Computed values

PBEsol run on Si2N2O (Cmc21), -1.5% biaxial strain in the (001) plane (remark: without LO-TO splitting) finished: top zone-centre optical mode = 1074 cm⁻¹
MACE-MPA-0 (machine-learned potential) run on CdIn2SnO6 (cadmium indium tin oxide) (P-6m2, no. 187) (remark: without LO-TO splitting) finished: top zone-centre optical mode = 600 cm⁻¹
MACE-MPA-0 (machine-learned potential) run on zinc-blende GaAs (remark: without LO-TO splitting) finished: top zone-centre optical mode = 247 cm⁻¹; vs lab value: highest zone-centre phonon 269.1 cm⁻¹ (polycrystal, 295 K, micro-Raman)
r2SCAN run on Sn3SeTe2 (P-3m1, no. 164), +2.4% isotropic strain within the (0001) plane (remark: without LO-TO splitting) finished: top zone-centre optical mode = 135 cm⁻¹